Computed values

Task: estimate the DFT-LDA result for Mn2SnTiO6 (R3).
Answer: cell volume per atom 10.6 Å³ per atom

As measured, SiS2 (I-42d) has a volume of 21.34 Å³/atom (diffraction).
Q: What does PBE+D3(BJ) give for HP3-SiS₂?
A: The cell volume per atom is 20.9 Å³ per atom.

Q: What does CHGNet 0.3.0 (machine-learned potential) give for In3GaSe4 (I-42m) (+1% biaxial strain in the (001) plane)?
A: The cell volume per atom is 28.4 Å³ per atom.

In experiments on TaRu (P4/mmm), the volume is 15.79 Å³/atom (diffraction).
Q: What does r²SCAN give for beta′-TaRu?
A: The cell volume per atom is 15.7 Å³ per atom.

Q: What does MACE-MPA-0 (machine-learned potential) give for KNaGa₂Te₄ (I422, tetragonal) (+1% uniaxial strain along [110])?
A: The cell volume per atom is 32.0 Å³ per atom.

Task: estimate the GGA-PBEsol result for YInGa₆N₈ (C2/m, monoclinic).
Answer: cell volume per atom 10.6 Å³ per atom

Q: What does GGA-PBEsol give for CoPtNi (P3m1)?
A: The cell volume per atom is 12.3 Å³ per atom.

Task: estimate the GGA-PBEsol result for Li₆S₂HI (C2, monoclinic) (+3% biaxial strain in the (001) plane).
Answer: cell volume per atom 18.6 Å³ per atom

Task: estimate the GGA-PBE result for ZnHgSeTe (Pmm2, orthorhombic) (-0.5% biaxial strain in the (100) plane).
Answer: cell volume per atom 29.8 Å³ per atom

Q: What does MACE-MPA-0 (machine-learned potential) give for LiGaSn₂As₄ (I4̄, tetragonal) (at 3 GPa)?
A: The cell volume per atom is 25.0 Å³ per atom.

Task: estimate the MACE-MPA-0 (machine-learned potential) result for TiReFeNi (P4mm, tetragonal).
Answer: cell volume per atom 13.1 Å³ per atom

Task: estimate the optB88-vdW result for SiSn (P63mc) (+1% biaxial strain in the (0001) plane).
Answer: cell volume per atom 29.0 Å³ per atom

Q: What does GGA-PBEsol give for CoNiB₂ (P2₁/m, monoclinic) (-0.8% uniaxial strain along [001])?
A: The cell volume per atom is 7.7 Å³ per atom.

Task: estimate the PET-OMAD-S+D3(BJ) (machine-learned potential) result for In₆AlBN₂P₆ (Imm2, orthorhombic) (+1.5% uniaxial strain along [010]).
Answer: cell volume per atom 19.7 Å³ per atom

Task: estimate the GGA-PBEsol result for Au₄InBi (R3, rhombohedral) (-4.5% biaxial strain in the (0001) plane).
Answer: cell volume per atom 19.6 Å³ per atom

Q: What does PBE+U give for Ca₃MnVO₆ (R3̄c, rhombohedral)?
A: The cell volume per atom is 12.4 Å³ per atom.

Task: estimate the r²SCAN result for CrTiCN (Cm).
Answer: cell volume per atom 9.4 Å³ per atom

In experiments on unstrained BN (F-43m), the volume is 5.91 Å³/atom (diffraction).
Q: What does GFN1-xTB (tight binding) give for zinc blende BN (+3% uniaxial strain along [111])?
A: The cell volume per atom is 6.0 Å³ per atom.

Q: What does PET-OMAD-S (machine-learned potential) give for Zr₂NiZnAl₂ (C2/m, monoclinic) (-2% biaxial strain in the (001) plane)?
A: The cell volume per atom is 16.1 Å³ per atom.

Task: estimate the PET-OMat-S (machine-learned potential) result for ordered W₀.₅Mo₀.₅N (P3̄m1, trigonal) (+1.5% uniaxial strain along [0001]).
Answer: cell volume per atom 10.2 Å³ per atom

In the lab, unstrained BiFeO3 (R3c) shows a volume of 12.48 Å³/atom (diffraction).
Q: What does MACE-MPA-0 (machine-learned potential) give for rhombohedral BiFeO3 (R3c) (+1% uniaxial strain along [0001])?
A: The cell volume per atom is 13.2 Å³ per atom.

Q: What does PBE+D3(BJ) give for Ga4Se3S (P3m1)?
A: The cell volume per atom is 23.9 Å³ per atom.

Q: What does GGA-PBE give for NbMo3C2N2 (P3m1)?
A: The cell volume per atom is 10.5 Å³ per atom.

Q: What does GGA-PBE give for Nb₃Cr₂N₅ (C2/m, monoclinic)?
A: The cell volume per atom is 10.1 Å³ per atom.